Computed values

1. HfSSe (space group P3m1), at 0.5 GPa: PBE+D3(BJ) volume per atom 22.5 A^3/atom
2. Mo1 Se4 W1 (space group P6̄m2): r2SCAN+rVV10 volume per atom 20.7 A^3/atom
3. Ge2 N2 O1 (space group Cmc2₁), under uniaxial strain of +1% in the [010] direction: PET-OMat-S (machine-learned potential) volume per atom 14.4 A^3/atom; vs observed: unstrained Ge2 N2 O1 (Cmc21): volume = 13.68 Å³/atom (diffraction)
4. Cr1 N3 Nb1 Ti1 (space group P3m1): PET-OMat-S (machine-learned potential) volume per atom 9.8 A^3/atom
5. Al4 Cu1 Pt1 (space group Cmmm): PET-MAD-S 1.6 (machine-learned potential) volume per atom 16.6 A^3/atom
6. YSc2InN4 (space group R-3m), -3.6% uniaxial strain along [0001]: DFT (PBEsol) volume per atom 12.1 A^3/atom
7. gamma-Ge₃N₄ (space group Fd3̄m): DFT (PBE) volume per atom 10.3 A^3/atom
8. Bi1 Co1 Te1 (space group P2/m): PET-MAD-S 1.6 (machine-learned potential) volume per atom 22.3 A^3/atom